DFT results

When tetragonal Cs$_4$Li$_4$PoTe$_3$ (space group No. 107) is calculated with DFT (r2SCAN) (remark: without LO-TO splitting), the top optical phonon is 303 cm⁻¹.
We ran r²SCAN+rVV10 on Ge2As2Te5 (space group P-3m1) (-0.8% biaxial strain in the (10-10) plane) (remark: without LO-TO splitting) and found that its top optical phonon is 195 cm⁻¹.
When rhombohedral Cd$_4$Zn$_3$S$_6$Se (space group No. 160) (at 3 GPa) is calculated with Stillinger-Weber (force field) (remark: without LO-TO splitting), the top optical phonon is 469 cm⁻¹.
We ran MACE-MPA-0 (machine-learned potential) on CsRbHOCl (space group P1) (+0.75% biaxial strain in the (001) plane) (remark: without LO-TO splitting) and found that its top optical phonon is 3693 cm⁻¹.
Measurements on CrSi2 (P6222) find a highest zone-centre phonon of 456 cm⁻¹ (the highest Raman-active mode, at 295 K, by Raman spectroscopy, on a single crystal). When orthorhombic chromium disilicide (space group No. 70) (+3% biaxial strain in the (001) plane, other dimensions held) is calculated with rev-vdW-DF2 (remark: without LO-TO splitting), the top optical phonon is 458 cm⁻¹.
In experiments on BN (hexagonal, AA' stacking, P63/mmc) at ambient pressure, the highest zone-centre phonon is 1367 cm⁻¹ (infrared spectroscopy). We ran rev-vdW-DF2 on h-boron nitride (at 4 GPa) (remark: without LO-TO splitting) and found that its top optical phonon is 1356 cm⁻¹.
We ran SevenNet-l3i5 (machine-learned potential) on cubic RuPtP (space group No. 216) (remark: without LO-TO splitting) and found that its top optical phonon is 185 cm⁻¹.
When trigonal Ni$_2$AgGa$_2$ (space group No. 164) is calculated with DFT (PBEsol) (remark: without LO-TO splitting), the top optical phonon is 268 cm⁻¹.
When K2Li2ZrTe4 (space group C222) is calculated with r²SCAN+D3(BJ)-ATM (remark: without LO-TO splitting), the top optical phonon is 390 cm⁻¹.
We ran r²SCAN+D3(BJ) on rhombohedral CaSc$_2$ZrO$_6$ (space group No. 146) (remark: without LO-TO splitting) and found that its top optical phonon is 668 cm⁻¹.
When orthorhombic MgB$_2$C$_2$ (space group No. 58) (+1.8% shear strain between [010] and [001]) is calculated with r²SCAN+D3(BJ)-ATM (remark: without LO-TO splitting), the top optical phonon is 1171 cm⁻¹.
We ran DFT (PBEsol) on orthorhombic Y$_2$ZrScP$_2$ (space group No. 71) (+1.6% biaxial strain in the (001) plane) (remark: without LO-TO splitting) and found that its top optical phonon is 270 cm⁻¹.
When trigonal InGa$_5$P$_5$Sb (space group No. 156) (+2.4% biaxial strain in the (0001) plane) is calculated with SevenNet-0 (machine-learned potential) (remark: without LO-TO splitting), the top optical phonon is 336 cm⁻¹.
When orthorhombic InB$_3$Sb$_2$As$_2$ (space group No. 38) is calculated with DFT (LDA) (remark: without LO-TO splitting), the top optical phonon is 608 cm⁻¹.
We ran DFT (PBEsol) on TiNb2Ga (space group P4/mmm) (remark: without LO-TO splitting) and found that its top optical phonon is 287 cm⁻¹.
We ran DFT (LDA) on tetragonal LaFe$_2$Ge$_2$ (space group No. 139) (+1.6% uniaxial strain along [100]) (remark: without LO-TO splitting) and found that its top optical phonon is 326 cm⁻¹.
When tetragonal HfPd$_2$Cu (space group No. 123) is calculated with PET-OMAD-S (machine-learned potential) (remark: without LO-TO splitting), the top optical phonon is 194 cm⁻¹.
We ran DFT (r2SCAN) on rhombohedral NaAgF$_6$ (space group No. 148) (+2% uniaxial strain along [1-100], other dimensions held) (remark: without LO-TO splitting) and found that its top optical phonon is 635 cm⁻¹.
We ran DFT (r2SCAN) on rhombohedral MnSnF$_6$ (space group No. 148) (remark: not the ground state; without LO-TO splitting) and found that its top optical phonon is 589 cm⁻¹.
We ran PET-MAD-S 1.6 (machine-learned potential) on SrPbSO6 (space group P312) (remark: without LO-TO splitting) and found that its top optical phonon is 712 cm⁻¹.
We ran PET-MAD-S 1.6 (machine-learned potential) on rhombohedral CaPdAuZn (space group No. 160) (remark: without LO-TO splitting) and found that its top optical phonon is 200 cm⁻¹.
When trigonal PtPbPO$_6$ (space group No. 149) (on the lattice of PtPbAsO6) is calculated with DFT (r2SCAN) (remark: without LO-TO splitting), the top optical phonon is 706 cm⁻¹.
When rhombohedral RbSr$_2$O$_6$At (space group No. 148) is calculated with PET-MAD-S 1.6 (machine-learned potential) (remark: without LO-TO splitting), the top optical phonon is 631 cm⁻¹.
When unstrained AlSb (F-43m) is measured, the highest zone-centre phonon is 319 cm⁻¹ (infrared reststrahlen reflectivity). We ran DFT (r2SCAN) on AlSb (space group F-43m) (+2.25% shear strain between [110] and [001]) (remark: without LO-TO splitting) and found that its top optical phonon is 317 cm⁻¹.